AlReGe in P4/nmm, No. 129
functional: r2SCAN
formation enthalpy: -0.23 eV per atom

Li2AgCuTe2 in Pmc21
functional: r²SCAN+rVV10
formation enthalpy: -0.58 eV per atom

LiSiBO4 in R-3
functional: r²SCAN+rVV10
formation enthalpy: -2.56 eV per atom

ScCuTl₂Br₆ in Fm3̄m, No. 225
functional: r2SCAN
formation enthalpy: -1.21 eV per atom

Cs₂LiO₃H₃ in P6̄2m, No. 189
functional: r2SCAN
formation enthalpy: -1.37 eV per atom

NbH in I4̄m2, No. 119
functional: r2SCAN
formation enthalpy: -0.26 eV per atom

SnCuSc in F4̄3m, No. 216
functional: r2SCAN
formation enthalpy: -0.60 eV per atom

SnPb₃SiSe₇ in P6₃, No. 173
functional: r2SCAN
formation enthalpy: -0.56 eV per atom

YAgTe₂ in P4̄2₁m, No. 113
functional: r2SCAN
formation enthalpy: -1.09 eV per atom

Nb₂TiZr in Fm3̄m, No. 225
functional: r2SCAN
formation enthalpy: 0.15 eV per atom

sulvanite-type NbCu₃S₄
functional: HSE06
formation enthalpy: -0.74 eV per atom

Sn₂Hg₃Rb₂F₁₂ in R3̄, No. 148
functional: r²SCAN+rVV10
formation enthalpy: -2.44 eV per atom

InPtTe in F4̄3m, No. 216
functional: PBEsol
formation enthalpy: -0.27 eV per atom

LaCrO3 in R-3c
functional: r²SCAN+U
formation enthalpy: -3.20 eV per atom
measured: LaCrO3 (Pnma): formation enthalpy -1536 kJ/mol (298.15 K, from solid-state cell emf measured at 875-1175 K)

Pd₅Pb₂Se₆ in R3̄m, No. 166
functional: r2SCAN
formation enthalpy: -0.36 eV per atom

MoTa₂Ti in Fm3̄m, No. 225
functional: r²SCAN+rVV10
formation enthalpy: -0.04 eV per atom

BiLiRb₂F₆ in P4/mmm, No. 123
functional: HSE06
formation enthalpy: -2.66 eV per atom

AlGe₂Br₄F₃ in P6̄m2, No. 187
functional: rev-vdW-DF2
formation enthalpy: -1.50 eV per atom

SnZr₂ in P4/nmm, No. 129
functional: PBE
formation enthalpy: -0.46 eV per atom

6H-MgRbCl₃
functional: r²SCAN+rVV10
formation enthalpy: -2.31 eV per atom

HgBi₂Te₂Se₂ in R3̄m, No. 166
functional: optB88-vdW
formation enthalpy: -0.22 eV per atom

AlLa in Cmcm, No. 63
functional: r²SCAN+rVV10
formation enthalpy: -0.47 eV per atom

Rb3Au3Sb2 in R-3m
functional: r²SCAN+rVV10
formation enthalpy: -0.51 eV per atom

SrS₂ in I4/mcm, No. 140
functional: r2SCAN
formation enthalpy: -1.63 eV per atom

TcNbO₆ in P1, No. 1
functional: vdW-DF-cx
formation enthalpy: -1.87 eV per atom

Hg₂SiF₆ in P2₁2₁2₁, No. 19
functional: r²SCAN+rVV10
formation enthalpy: -2.54 eV per atom

Y₂C₂Se in C2/m, No. 12
functional: r²SCAN+rVV10
formation enthalpy: -1.16 eV per atom

Ti₃Sc₂CN₄ in R3̄m, No. 166
functional: r2SCAN
formation enthalpy: -1.86 eV per atom

NbSeBr in R3m, No. 160
functional: r²SCAN+D4
formation enthalpy: -1.06 eV per atom

Cu2ZrGa in Fm-3m
functional: PBE
formation enthalpy: -0.30 eV per atom

CeRh6Si4 in P-6m2
functional: PBEsol
formation enthalpy: -1.03 eV per atom

In₂PO₂N in Cmc2₁, No. 36
functional: r2SCAN
formation enthalpy: -1.20 eV per atom